With PET-OMat-S (machine-learned potential), we obtain for RbAgI2 (P-3m1) a mean atomic volume of 39 Å^3/atom.
Experiment gives unstrained BaAlBO3F2 (P-62c) an optical gap of 7.52 eV (UV absorption edge). With optB88-vdW, we obtain for BaAlBO$_{3}$F$_{2}$ (P-62c) ((0001) biaxial strain, ε = -1%) a calculated VBM–CBM gap of 6.5 eV.
Calculations on Cs$_{4}$SnPBr$_{3}$ (P-6m2) with PET-MAD-S 1.6 (machine-learned potential) yield a lowest zone-center optical phonon frequency (negative if imaginary) of -69.19 1/cm.
As measured, Si0.5Ge0.5 (alloy, amorphous) has an optical gap of 1.45 eV (film, hydrogenated a-Si,Ge:H, about 50 at.% Ge, glow discharge, Tauc plot). Calculations on ordered Si$_{0.5}$Ge$_{0.5}$ (Ama2) with GW (G0W0 from PBEsol) yield a calculated VBM–CBM gap of 0.9 eV.
Experiment gives Au (Fm-3m) a shear modulus of 29 GPa, a Young's modulus of 80 GPa (fcc, 293 K), a C11 of 186 GPa (single crystal, 298 K, adiabatic) and a C12 of 163.8 GPa (fcc, single crystal, 298 K, adiabatic). With LAK, we obtain for Au a N(E) within ~0.2 eV of E$_{F}$ of 0.280 states/eV per atom, a ⟨v$_{F}$⟩ of 14.23 10⁵ m/s, a Hill shear modulus of 11.59 GPa, a Young's modulus E in the Hill approximation of 33.48 GPa, a C11 of 110.2 GPa and a C12 of 95.62 GPa.
Calculations on In (R-3m) with optB88-vdW (remark: doubtful) yield a N(E) within ~0.4 eV of E$_{F}$ of 0.469 states/eV per atom.
With rev-vdW-DF2, we obtain for ordered MoSe$_{0.25}$Te$_{1.75}$ (P3m1) a lattice constant a of 3.505 Å, a lattice constant c of 27.88 Å, a mass density of 7.589 g/cm3 and a ⟨d$_{NN}$⟩ of 2.702 Å.
With SevenNet-l3i5 (machine-learned potential), we obtain for ScAlSi$_{2}$O$_{7}$ (C2) a mean atomic volume of 11 Å^3/atom.
Calculations on Fe2CoPd (P2/m) with EAM (force field) (remark: without LO-TO splitting) yield a highest-frequency Γ mode without LO–TO splitting of 277 1/cm.
Calculations on Nb$_{2}$CB (R-3m) with LDA yield a mean atomic volume of 11 Å^3/atom.
Experiment gives unstrained YCrO3 (Pnma) an ordered moment of 2.96 μB (for Cr, 4.2 K). Calculations on perovskite YCrO$_{3}$ (under +2.4% shear between [100] and [001]) with PBE+U (remark: not the ground state) yield a maximum local spin moment of 2.914 μ_B.
Calculations on ZrNbN$_{2}$ (zirconium niobium nitride) (I4$_{1}$/amd) ((001) biaxial strain, ε = +2%) with LDA yield a lattice constant a of 4.534 Å, a lattice constant c of 8.807 Å, a mass density of 7.783 g/cm3, a ⟨d$_{NN}$⟩ of 2.194 Å, a shortest Nb–neighbor distance in the first coordination shell of 2.185 Å and a longest Nb–X distance (X = first-shell neighbor) of 2.267 Å.